NiAs-type CoSb: calculated and measured properties

### Thermal expansion at 300 K
| source | value | notes |
|---|---|---|
| expt. | 12.5 10⁻⁶/K | 300 K |
| PET-OMAD-S (machine-learned potential) | 9.287 10⁻⁶/K | calculated |
| DFT (PBEsol) | 9.877 10⁻⁶/K | calculated |

### Volume
| source | value | notes |
|---|---|---|
| expt. | 16.79 Å³/atom | diffraction |
| expt. | 17.03 Å³/atom | diffraction |
| PET-OMat-S (machine-learned potential) | 16.95 Å³/atom | calculated |
| r2SCAN meta-GGA | 16.52 Å³/atom | calculated |
| r2SCAN+rVV10 | 16.35 Å³/atom | calculated |
| DFT (PBEsol) | 16.2 Å³/atom | calculated |
| SevenNet-0 (machine-learned potential) | 16.94 Å³/atom | calculated |
| AM05 | 16.36 Å³/atom | calculated |
| DFT (PBE) | 16.93 Å³/atom | calculated |
| PET-OMAD-S (machine-learned potential) | 16.26 Å³/atom | calculated |
| DFT-LDA | 15.73 Å³/atom | calculated |

### Formation energy
| source | value | notes |
|---|---|---|
| expt. | -41.8 kJ/mol, or -0.217 eV/atom | formation enthalpy, γ |
| DFT (PBE) | -0.136 eV/atom | calculated |
| r2SCAN meta-GGA | -0.027 eV/atom | calculated |
| AM05 | -0.083 eV/atom | calculated |
| DFT-LDA | -0.273 eV/atom | calculated |
| DFT (PBEsol) | -0.219 eV/atom | calculated |
| r2SCAN+rVV10 | -0.049 eV/atom | calculated |
| PET-OMat-S (machine-learned potential) | -0.143 eV/atom | calculated |
| the RPA on formation and cohesion (on PBE's orbitals) | -0.17 eV/atom | calculated |